Formula & Space group & System & Theory & Calculated band gap [eV] & measured \\
\hline
Fe6GaGe & P-6m2 & -3% biaxial strain in the (0001) plane & PBEsol & 0.0 & - \\
C$_{12}$H$_{16}$CdN$_{2}$O$_{8}$ & C2/m, #12 & - & DSH & 6.8 & - \\
C$_{4}$Ge$_{4}$La & P-6m2, #187 & - & HSEsol & 0.0 & - \\
AgIn & P6/mmm, #191 & - & LDA & 0.0 & - \\
GaTi$_{2}$Zn & P4/mmm, #123 & (001) plane strained biaxially by +3.6% & HSE06 & 0.0 & - \\
Pt$_{3}$Ta$_{4}$ & P6/mmm, #191 & - & AM05 & 0.0 & - \\
Ca3SiO & Imma & - & GW (G₀W₀@r²SCAN) & 1.0 & band gap = 0.87 eV (powder, diffuse reflectance) \\
fluorite-type platinum dialuminide & - & under uniaxial strain of +1% in the [111] direction & BEEF-vdW & 0.0 & unstrained PtAl2 (Fm-3m): band gap = 0 eV (a metal, no gap) \\